DFT results

Task: estimate the r²SCAN result for ordered CoGa0.5Al0.5 in Fm-3m, no. 225.
Answer: density 7.74 g/cm³, energy above competing phases 2 meV/atom, cohesive energy 4.33 eV/atom and states at Fermi level 0.21 per eV per atom

Q: What does r2SCAN+rVV10 give for ordered MgSe0.2S0.8 in I4/mmm, no. 139?
A: The magnetic moment is 0.00 μB per atom.

Q: What does r²SCAN give for KFe2GeN in Cmcm?
A: The largest atomic moment is 2.40 μB, the magnetisation is 0.00 T, the size of the spin polarisation at Fermi level is 0.00 % and the lead of parallel spins over the best other order is -223 meV per magnetic atom.

Task: estimate the HSE06+D3 result for ordered Cd0.8Zn0.2Se in R3m, no. 160.
Answer: magnetic moment 0.00 μB per atom

Q: What does r²SCAN give for the (100) facet of Co2Fe13 in C2/m, no. 12?
A: The surface energy is 2.73 J/m².

Q: What does r²SCAN give for Eu2Mo2O7 in Fd-3m?
A: The density is 7.07 g/cm³, the energy above competing phases is 30 meV/atom, the cohesive energy is 5.91 eV/atom and the states at Fermi level is 1.07 per eV per atom.

Q: What does r²SCAN give for TcRu3 in P63/mmc?
A: The magnetic moment is 0.00 μB per atom.

Task: estimate the G0W0@HSE06 result for ordered ZnSe0.5S0.5 in P-4m2, no. 115.
Answer: least direct gap by G0W0 from HSE06 3.41 eV and excess of the least direct gap over the band gap by G0W0 from HSE06 0.00 eV

Q: What does PBEsol+DMFT at 600 K with a fixed double counting, paramagnetic give for FeNi4Zn3 in P4/mmm, no. 123?
A: The paramagnet's gap by DMFT is 0.0 eV, the largest instantaneous local moment along one axis by DMFT is 2.68 μB and the paramagnet's largest lasting local moment along one axis by DMFT is 2.41 μB.

Q: What does r2SCAN+rVV10 give for AgBiMg in F-43m, no. 216?
A: The bulk modulus is 61 GPa.

Task: estimate the r2SCAN+rVV10 result for Bi4Hg3Sb2 in C2/m, no. 12.
Answer: magnetic moment 0.00 μB per atom

Task: estimate the the RPA on the spins' coupling (on r2SCAN+U's orbitals) result for Co2Mn3O8 in Pmn21, no. 31.
Answer: lead of parallel spins by the RPA -67 meV per magnetic atom

Q: What does ab initio molecular dynamics (r2SCAN, at a learned potential's melting point) give for Ca3Ga2Ir2 in Pbcm, no. 57?
A: The volume of the crystal at the calculated melting point, by ab initio dynamics is 23.24 Å³ per atom.

Task: estimate the r2SCAN, harmonic result for NbNiB2 in Pnma.
Answer: lowest optical phonon at Γ (negative if imaginary) by r2SCAN 142 cm⁻¹, highest phonon at Γ without the LO shift by r2SCAN 737 cm⁻¹, lowest phonon among the waves that double the cell (negative if imaginary) by r2SCAN 87 cm⁻¹, most imaginary phonon (negative, or 0 if there is none) by r2SCAN 0 cm⁻¹, top of the phonon spectrum by r2SCAN 753 cm⁻¹ and mean phonon frequency by r2SCAN 404 cm⁻¹

Q: What does r2SCAN+rVV10 give for CSbSc2 in P63/mmc, no. 194?
A: The density is 5.20 g/cm³, the energy above competing phases is -4 meV/atom, the cohesive energy is 5.62 eV/atom and the states at Fermi level is 0.26 per eV per atom.

Task: estimate the r²SCAN result for B2 MgAu in Pm-3m.
Answer: shear modulus 33 GPa and Young's modulus 90 GPa

Task: estimate the r²SCAN result for Ca2LaPt2 in R-3.
Answer: bulk modulus 54 GPa

Task: estimate the r2SCAN+rVV10 result for CuAlTeSe in Cc.
Answer: bulk modulus 66 GPa

Q: What does derived from ABINIT (r2SCAN) and from the RPA on formation and cohesion (on r2SCAN's orbitals) give for Pd3Pt4Ti in I4/mmm, no. 139?
A: The disagreement between the RPA's formation energy and the functional's is 0.009 eV per atom.

Q: What does r2SCAN+D4 give for the (20-3) facet of tetrafluoromethane in C2/c, no. 15?
A: The surface energy is 0.07 J/m².

Q: What does r²SCAN give for the (010) facet of O4Ti2V in Fdd2, no. 43?
A: The surface energy is 1.36 J/m².

Task: estimate the r²SCAN result for the (10-12) surface of Mn5Si3-type Zr5Si3 in P63/mcm.
Answer: surface energy 1.88 J/m²

Q: What does r²SCAN give for F6NaScTl2 in Fm-3m, no. 225?
A: The magnetic moment is 0.00 μB per atom.

Q: What does r²SCAN give for InNi3Sn2 in P6/mmm, no. 191?
A: The volume is 17.0 Å³ per atom.

Q: What does r²SCAN give for W2C in P-31m?
A: The shear modulus is 175 GPa and the Young's modulus is 451 GPa.
When W2C (P-31m) is measured, the Young's modulus is 444 GPa (polycrystal, extrapolated to zero porosity from the density dependence).

Task: estimate the r²SCAN result for the (100) facet of Fe2Ga3Mn in Cmmm, no. 65.
Answer: work function 4.61 eV

Task: estimate the r²SCAN result for AuInZr in F-43m, no. 216 (temperature: 300).
Answer: lattice thermal conductivity in its best direction at 300 K by the Boltzmann equation in r2SCAN 12.75 W/(m K), mean lattice thermal conductivity with one isotope of each element at 300 K by the Boltzmann equation in r2SCAN 12.86 W/(m K), share of the heat-carrying phonons' scattering that is by four-phonon collisions at 300 K by the Boltzmann equation in r2SCAN 5.6 %, free path beyond which half of the heat is carried at 300 K by the Boltzmann equation in r2SCAN 73.0 nm, lattice thermal conductivity along a at 300 K by the Boltzmann equation in r2SCAN 12.75 W/(m K) and lattice thermal conductivity along b at 300 K by the Boltzmann equation in r2SCAN 12.75 W/(m K)

Task: estimate the r2SCAN+DMFT at 600 K with a fixed double counting result for CsCl-type CoGa.
Answer: magnetic ions' share of the states at the poorer edge of the gap by DMFT, taken as 0 if there is no gap or a wide band sets it 0.00 %

Task: estimate the r²SCAN result for CrO6OsSr2 in R-3, no. 148.
Answer: largest atomic moment 2.21 μB, magnetisation 0.00 T and lead of parallel spins over the best other order -270 meV per magnetic atom
When CrO6OsSr2 (R-3) is measured, the ordered moment is 2.03 μB (for Cr, give or take 0.3, at 2 K, by neutron diffraction, on a powder) and the saturation moment per atom is 0.022 μB (polycrystal, 4.5 K, vibrating-sample magnetometry up to 35 T).

Task: estimate the r2SCAN+rVV10 result for ordered GeSe0.8S0.2 in C2/m, no. 12.
Answer: volume 21.4 Å³ per atom

Q: What does r²SCAN give for Al2GeSe in I-42d, no. 122?
A: The formation energy is -0.44 eV per atom.

Q: What does r²SCAN give for H3NiRb in P63/mmc, no. 194?
A: The bulk modulus is 32 GPa.